Computed values

[LDA] Hg2SbBr in R3m: computed band gap = 0.00 eV
[HSEsol] CuPt-ordered In2PAs: computed band gap = 0.76 eV
[PBEsol] WZ AlAs, -3.6% axial strain along [11-20] at fixed cross-section: computed band gap = 1.35 eV; vs lab value: unstrained AlAs (F-43m): band gap 2.16 eV (approximate)
[r²SCAN] AuCu3-type YSn3 in Pm-3m, cubic, -3.6% [111] uniaxial strain: computed band gap = 0.00 eV
[HSE06@PBE] Hf2 S5 Se1 Zr1 in P3m1, trigonal, (0001) plane strained biaxially by -0.75%: computed band gap = 1.28 eV
[PBEsol] Ba1 O6 Sr1 Zr2 in Fm-3m, cubic, using the BaSrRu2O6 cell parameters: computed band gap = 3.41 eV
[LDA] I6 Pb2 Sn1 in P3m1, trigonal, (0001) plane strained biaxially by +3%: computed band gap = 1.76 eV
[HSE06] vacancy-ordered double perovskite Rb2TiCl6 in Fm-3m: computed band gap = 3.53 eV
[PBE] Hf1 O4 Zr1 in I4_1/a, tetragonal, +0.8% [001] uniaxial strain: computed band gap = 4.37 eV
[r²SCAN] wurtzite CdS: computed band gap = 1.52 eV; vs lab value: band gap 2.42 eV
[PBE] O5 V2 in I4/mmm, tetragonal, P = 1.5 GPa: computed band gap = 0.00 eV; vs lab value: O5 V2 (Pmmn) at ambient pressure: band gap 2.35 eV
[r²SCAN] S2 Te1 Zn3 in I-4m2, tetragonal, (001) plane strained biaxially by -4.5%: computed band gap = 1.30 eV
[LDA] Si1 Ti1 in Fm-3m, cubic, (001) plane strained biaxially by -0.5%: computed band gap = 0.00 eV; vs lab value: unstrained Si1 Ti1 (Pnma): band gap 0 eV (metallic, no gap)
[HSE06@PBE] Lu2CdS4 thiospinel: computed band gap = 2.17 eV; vs lab value: band gap 2.5 eV (powder, 300 K, optical)
[HSE03] zinc-blende GaN: computed band gap = 2.82 eV; vs lab value: band gap 3.3 eV (zincblende, 0 K)
[PBEsol] C6 Ta1 Ti5 in C2/m, monoclinic: computed band gap = 0.00 eV